DFT results

We ran HSE06@PBE on monoclinic GeSi₂N₄ (Pm) and found that its calculated smallest direct gap is 4.948 eV.
When trigonal CaHg₂SnO₅ (P3m1) is calculated with HSEsol, the calculated smallest direct gap is 0.331 eV.
As measured, BaSnO3 (Pm-3m) has a smallest direct gap of 3.5 eV (single crystal, onset of direct absorption, approximate, ellipsometry). We ran GLLB-SC on perovskite barium stannate and found that its calculated smallest direct gap is 3.224 eV.
When AgZn2InTe4 (I-42m) is calculated with HSE06@PBE, the calculated smallest direct gap is 1.415 eV.
Experiment gives unstrained Ru2Ge3 (tetragonal high-temperature phase, P-4c2) a band gap of 0.34 eV (high-temperature phase, gap derived from resistivity, resistivity vs temperature). We ran HSE06@PBE on tetragonal Ru₂Ge₃ (P4̄c2) (+1.5% equibiaxial strain in (001)) and found that its calculated smallest direct gap is 0.678 eV.
When AuSbS2 (R3m) is calculated with HSE, the calculated smallest direct gap is 1.100 eV.
We ran HSE on InAl2P3 (P3m1) and found that its calculated smallest direct gap is 2.790 eV.
We ran GGA-PBE on AsSbO4 (Pnna) and found that its calculated smallest direct gap is 1.923 eV.
When trigonal Pb₃S₂Se (P3̄m1) (+0.75% [0001] uniaxial strain) is calculated with GGA-PBEsol (remark: doubtful: the gap is so narrow that the bands may be crossed or inverted), the calculated smallest direct gap is 0.196 eV.
When orthorhombic GeSiO₄ (Cmmm) (+2.4% [001] uniaxial strain) is calculated with HSE06@PBE, the calculated smallest direct gap is 4.773 eV.
We ran GW (G0W0@PBE) on hexagonal Ba₂H₃NO₆ (P6̄2m) and found that its calculated smallest direct gap is 5.781 eV.
We ran r²SCAN on tetragonal Ge₂ZrSiO₆ (P4/mmm) (in the unit cell of Ge₂ZrTiO₆) and found that its calculated smallest direct gap is 1.373 eV.
When BiSbSeTe2 (P1) (+4.5% shear strain between [100] and [001]) is calculated with r2SCAN+rVV10, the calculated smallest direct gap is 0.379 eV.
As measured, KBr (Fm-3m) has a band gap of 7.4 eV. We ran GW (G0W0@PBE) on rock-salt KBr (Fm-3m) and found that its calculated smallest direct gap is 7.022 eV.
We ran HSEsol on tetragonal lead titanate and found that its calculated smallest direct gap is 3.522 eV.
As measured, Te (P3121) has a band gap of 0.33 eV (hexagonal). We ran GGA-PBE on trigonal tellurium and found that its calculated smallest direct gap is 0.177 eV.